First-principles data

At the r2SCAN+rVV10 level, CeCl2F6 [C2] shows a formation energy of -2.32 eV atom⁻¹.
According to DD-r2SCANH with spin-orbit coupling, Cs2NaYH6 [Fm-3m] has a DD-r2SCANH minimum direct gap minus fundamental gap of 0.04 eV.
At the r2SCAN level, KAgBr2 [P4/mmm] shows a calculated E_g (direct) of 2.69 eV.
According to PBEsol, La7RePt2 [Cmc21] has a volume of 28.6 Å^3/atom.
According to r2SCAN, C15 CaNi2 has a formation energy of -0.12 eV atom⁻¹.
According to r2SCAN, MgIr4Al3 [Im-3m] has a crystal density of 13.30 g/cc, a decomposition energy (negative if stable) of 8 meV/atom and a Fermi-level density of states of 0.13 per eV per atom.
According to r2SCAN+rVV10, AgGaTe2 [I-42d] has a hole effective mass in the heaviest direction of 0.52 mₑ, a VB1–VB2 splitting at the VBM of 0.18 eV, a closest approach in energy of the next band to the lowest conduction band in the vicinity of the CBM of 1.27 eV, a minimum splitting between the top two valence bands near the VBM of 0.11 eV, an abs(E_c↑ − E_c↓) of 0.00 eV and an absolute VBM offset between spin channels of 0.00 eV.
According to PBEsol with the coupling to phonons, RbK7ZnSn [P3m1] has a Sommerfeld constant γ of 15.65 mJ/(mol K²).
At the r2SCAN+U level, Tl2NiMnO6 [P21/m] shows a maximum local magnetic moment of 2.74 μ_B, a μ_0M of 0.00 T and a FM stabilisation energy against the most favourable competing order of -8 meV per magnetic atom.
Measurements on KNa2AuO2 (Pnnm) find a volume of 18.71 Å³/atom (diffraction). According to r2SCAN, KNa2AuO2 [Pnnm] has a volume of 17.9 Å^3/atom.
When CaSnS3 (orthorhombic, Pnma) is measured, the band gap is 1.72 eV (film). According to HSE06, CaSnS3 [R-3] has a calculated E_g (direct) of 2.85 eV.
According to r2SCAN, Zr2MoTc3 [R-3m] has a total magnetic moment per atom of 0.00 μB per atom.